Computed values

PBEsol+D3 gives a 2D sheet of Al2SeS (R3m, #160) (2 monolayers) a cleaving energy of 0.32 J m⁻².
optB88-vdW gives the point defect Cu_{Zn} in B2 ZnY (Pm-3m, #221) (1 of 16 replaced) a density of states N(E) averaged over approximately E_F ± 0.4 eV of 0.918 states/eV per atom.
GGA-PBEsol gives AlScN2 (Cm, #8) an enthalpy of formation of -1.62 eV atom⁻¹.
GGA-PBE gives Bi2Fe2CuAu (P-4m2, #115) a net magnetization of 0.83 μ_B/atom.
DFT-LDA gives the (001) surface of Co2Cu (C2/m) (11.3 Å film) a net magnetization of 1.05 μ_B/atom.
DFT-LDA predicts that the point defect v_{Ta}^× in NbTaTe4 (P-6m2, #187) (24-atom supercell, referenced to the pure elements) (remark: doubtful: it includes the strain energy of another functional's geometry) has a formation enthalpy of 2.06 eV.
RPBE predicts that ZnCo3Fe2O8 (Imm2, #44) (remark: doubtful: it includes the strain energy of another functional's geometry) has a formation energy referenced to the F-43m phases of Fe5ZnO8 and Co5ZnO8 of 11.36 meV/atom.
GGA-PBEsol predicts that a 2D sheet of SnGe4S7Se3 (remark: doubtful) has an IP of 5.89 eV.
MACE-MPA-0 (machine-learned potential) predicts that GaIn5N3As3 (P31m, #157) has a bulk modulus B of 73 GPa.
GGA-PBE gives fcc Ru(001) (t_film = 3.7 Å) a workfunction of 4.71 eV. As measured, Ru (P63/mmc) has a work function of 5.52 eV ((001) face).
RPBE predicts that the point defect Ge_{Te}^× in a sheet of GaGeTe (24-atom host supercell) (remark: doubtful) has an IP of 4.77 eV.
GGA-PBEsol gives Ag2As2S3Te3 (Cm) a mean separation ⟨d⟩ between tellurium and its 2 closest neighbors of 2.725 Å.
PET-OMat-S (machine-learned potential) gives HgPt2Te3 (P-3m1, #164) a cell volume per atom of 25.6 Å³/atom.
r²SCAN gives In3AsSb2(10-10) (P-3m1, #164) (t_film = 14.2 Å) (remark: doubtful) a density of states N(E) averaged over approximately E_F ± 0.2 eV of 0.454 states/eV per atom.
GGA-PBE gives Hf3Ge2(100) (P4/mbm, #127) (t_film = 7.1 Å) a workfunction of 3.97 eV.
DFT-LDA gives SnAg3 (Pmmn, #59) a cell volume per atom of 17.6 Å³/atom. Experimentally, it has a volume of 18.49 Å³/atom (diffraction).
HSE06@PBE gives Zn3SeTe2(11-20) (P3m1, #156) (t_film = 4.3 Å) a computed smallest valence-to-conduction band gap at the same k-point of 3.263 eV.
revPBE predicts that InCd(010) (Cmmm, #65) (t_film = 18.9 Å) (remark: doubtful) has a DOS at E_F of 0.429 states/eV per atom.
r²SCAN predicts that CsCl-type AlPd(110) (t_film = 10.9 Å) has a computed E_g of 0.00 eV.
GGA-PBE predicts that Na2Te (Fm-3m, #225) has a lattice constant a of 7.321 Å. In experiments on Na2Te (Fm-3m), a = 7.3 Å (diffraction).
GGA-PBE predicts that L10 AgPd (P4/mmm) has a cell volume per atom of 16.6 Å³/atom.
EAM (force field) predicts that Cu2AgNi (P4mm, #99) (remark: doubtful: it relaxed to a cell whose proportions differ from the given one's by over 8%) has a cell volume per atom of 13.3 Å³/atom.
HSE06@PBE gives anatase HfO2(001) (t_film = 7.8 Å) an electron affinity of 1.63 eV. Experiment gives HfO2 (phase not stated) an electron affinity of 2.7 eV.
GGA-PBE gives the point defect Bi_{Tl}^× in BiTlSe2 (R-3m, #166) (28-atom supercell, referenced to the pure elements) a formation enthalpy of 1.37 eV.
GGA-PBE gives the point defect As_{Si} in Cu4Zr3Si2 (P31m, #157) (1 of 6 replaced) a lattice constant a of 6.397 Å, a cell length c of 3.997 Å, an avg. dopant–NN distance (3 neighbors) of 2.532 Å and a volumetric strain based on volume per atom of 0.403 %.
vdW-DF-C09 gives fcc Ir(001) (t_film = 21.1 Å) (remark: doubtful: it includes the strain energy of another functional's geometry) a surface energy per unit area of 3.92 J m⁻².
GGA-PBE gives Al3InAs2Sb2 (Pmm2, #25) a cell volume per atom of 28.2 Å³/atom.
GGA-PBE gives a (001) film of Fe (about 14 Å thick) (remark: doubtful) a workfunction of 4.82 eV.
DFT-LDA gives the (10-10) surface of wurtzite BeO (P63mc) (9.3 Å film) a computed E_g of 6.44 eV. Experimentally, bulk BeO (P63mc) has a band gap of 10.6 eV.
GGA-PBE gives a (11-20) film of Sb (about 9 Å thick, with Sn for the outermost Sb) a workfunction of 4.05 eV.
PBEsol+U predicts that Ba2SrHfTi2O9 (Cmmm) has a cell volume per atom of 13.1 Å³/atom.
vdW-DF2 predicts that In substituting for Pb (site 3 of 3) in Mg3Pb3S5Se (P3m1) (1 in 12) has a computed largest energy gap near the Fermi level of 0.557 eV and a computed HOMO-LUMO energy gap ΔE_HL of 0.000 eV.